Calculated properties

[PBEsol] Ni₃Pd₃FeTi [P4̄m2]: cell volume per atom = 13 A^3/atom
[LDA] Zn₂SeTe [P3m1], [0001] axis strained by +3%, remaining dimensions unchanged: energy relative to the unstrained structure = 7.992 meV atom⁻¹, uniaxial stress (tension positive) = 3.394 GPa
[PBEsol] Bi₄Mg₄YbSr [C2/m] (remark: 4f levels left out): hole conductivity effective mass (directional harmonic mean) = 0.083 m_0
[r2SCAN+rVV10] KLaTi2O6 [I-42m]: computed minimum direct energy gap = 2.271 eV
[GLLB-SC] Y4Ti3SnO14 [R-3m], +4.5% shear strain between [1-100] and [11-20]: computed band gap = 5.2 eV
[r2SCAN] Ni₂Ir₃RuSi₃ [P3m1], [0001] axis strained uniaxially by -3%: lattice constant a = 3.889 Å, lattice constant c = 9.671 Å, calculated density = 11.53 g/cm³, avg. NN distance rNN = 2.345 Å, d_min(Si–first shell) = 2.229 Å, d_max from Si to its first coordination shell = 2.667 Å
[GFN1-xTB (tight binding)] MoTiS₃Se [P3m1], [112̄0] axis strained uniaxially by -1.5% (remark: doubtful: it relaxed to a cell whose proportions differ from the given one's by over 8%): energy relative to the unstrained structure = 1.349 meV atom⁻¹, uniaxial stress (tension positive) = -1.645 GPa
[optB88-vdW] Zn₃HgS₃Se [P3m1], [11̄00] axis strained uniaxially by +3%: hole conductivity effective mass (directional harmonic mean) = 0.366 m_0
[PBEsol] Al₄PAs₃ [Amm2]: d_max from Al to its first coordination shell = 2.463 Å
[PBE] Pt₃NaB [P6/mmm]: E_form = -0.4 eV atom⁻¹
[PBE] Sr3Ru2SnO9 [Cmmm]: d_max from Sn to its first coordination shell = 2.054 Å
[rev-vdW-DF2] MoVTe₄ [P6̄m2]: E_form = -0.3 eV atom⁻¹
[PBE] Ni₄GeSi₃ [R3]: electronic DOS in a window of about ±0.2 eV centered on the Fermi energy = 0.358 states/eV per atom, arithmetic mean of the Voigt and Reuss shear moduli = 37.20 GPa, polycrystalline Young's modulus (Hill) = 103.6 GPa, C11 = 242.7 GPa, C12 = 127.3 GPa, C13 = 124.3 GPa
[EAM (force field)] Al₄NiPt₃ [R3], -0.5% biaxial strain parallel to (0001): lowest q = 0 optical phonon frequency ν_opt (minus sign if imaginary) = 51.61 cm⁻¹
[PBEsol] CsI [Fm-3m]: average electron effective mass = 0.34 m_0; vs measured: CsI (CsCl type, Pm-3m): electron mass = 0.96 m_e (polaron mass)
[LDA] LiAg2 [P6/mmm]: electronic DOS in a window of about ±0.2 eV centered on the Fermi energy = 0.283 states/eV per atom, mean magnitude of the group velocity on the Fermi surface = 11.10 10⁵ m/s
[r2SCAN] CrYSeO₆ [P3̄1c]: net magnetization = 0.3 μ_B/atom
[r2SCAN] SiC (silicon carbide) [Cm]: electronic DOS in a window of about ±0.2 eV centered on the Fermi energy = 0.133 states/eV per atom
[WC] NbCs₃O₈ [I4̄2m]: average electron effective mass = 1.89 m_0
[PBE] NbMoVO₆ [Cm]: mean Mo-site bond distance (CN = 6) = 2.047 Å
[r2SCAN] ZrHfSe₄ [R3̄m] (remark: doubtful: it includes the strain energy of another functional's geometry): E_form = -1.2 eV atom⁻¹
[LDA] w-BN [P63mc], -1% uniaxial strain along [1-100]: cell volume per atom = 6 A^3/atom; vs measured: unstrained BN (F-43m): volume = 5.91 Å³/atom (diffraction)
[PBEsol] ZrSiSe (zirconium silicon selenide) [P4/nmm], in the ZrSiS lattice: arithmetic mean of the Voigt and Reuss shear moduli = 110.1 GPa, polycrystalline Young's modulus (Hill) = 273.4 GPa, C11 = 296.4 GPa, C12 = 118.3 GPa, C13 = 116.9 GPa, C33 = 291.4 GPa
[r2SCAN] AgNbZrLi [Pmm2], ε_biax = +2% in the (100) plane, all other strains zero: electronic DOS in a window of about ±0.2 eV centered on the Fermi energy = 0.907 states/eV per atom, mean in-plane stress (negative in compression) = 3.301 GPa
[PBE] In4Ga4N3As5 [P3m1]: electronic DOS in a window of about ±0.4 eV centered on the Fermi energy = 0.093 states/eV per atom
[LDA] PbSi4C3Ge2 [R3m] (remark: doubtful: it includes the strain energy of another functional's geometry): E_form = 0.1 eV atom⁻¹
[PET-OMat-S (machine-learned potential)] CoMnTe₂S₂ [Pm], +1.2% biaxial strain parallel to (001): cell volume per atom = 18 A^3/atom
[MACE-MPA-0 (machine-learned potential)] LiGaSiO4 [C2/m] (remark: without LO-TO splitting): maximum zone-center phonon frequency (no LO-TO splitting) = 936 cm⁻¹
[PBE] Ta3WC4 [C2/m], -1.5% biaxial strain in the (001) plane: lattice constant a = 10.27 Å, b-axis lattice constant = 3.097 Å, lattice constant c = 5.521 Å, calculated density = 14.89 g/cm³, avg. NN distance rNN = 2.192 Å, d_min(C–first shell) = 2.190 Å
[WC] cristobalite-type boron phosphate [I4̄]: E_form = -2.3 eV atom⁻¹
[r2SCAN] SbNbTe4 [Imma]: E_form = -0.3 eV atom⁻¹
[PBEsol] HfZrO₄ (HZO) [P4̄m2], [001] axis strained uniaxially by -1% (remark: without LO-TO splitting): maximum zone-center phonon frequency (no LO-TO splitting) = 665 cm⁻¹